Computed values

| formula | symmetry | case | theory | remark | result | experiment |
|---|---|---|---|---|---|---|
| BiTe2 | P-3m1 | (10-10) surface | r2SCAN+rVV10 | - | surface formation energy 0.24 J m-2 | - |
| HgCd₄TeSe₄ | #82 | - | r2SCAN+rVV10 | - | magnetization M 0.00 μB per atom | - |
| TbLu₃Br₆ | #10 | - | HSE06 | 4f levels left out | computed bandgap energy 1.10 eV | - |
| graphite fluoride (CF) | #164 | - | r2SCAN+rVV10 | - | K0 90 GPa | - |
| beta-thorium tetrachloride | - | - | r2SCAN | - | atomic volume 27.7 Å³ per atom | volume 26.98 Å³/atom (diffraction) |
| Ni₅BeGa₂B₂ | #127 | - | r2SCAN | - | rigidity modulus 62 GPa; Young's modulus E 168 GPa | - |
| Ba₇NiIr₈F₄₈ | #1 | - | r2SCAN | - | crystallographic density Dx 6.27 g/cm3; energy above the convex hull of competing phases 29 meV/atom; cohesive energy of the solid 4.44 eV atom⁻¹ | - |
| Hf₄N₄PoTe | #13 | - | HSEsol | - | magnetization M 0.00 μB per atom | - |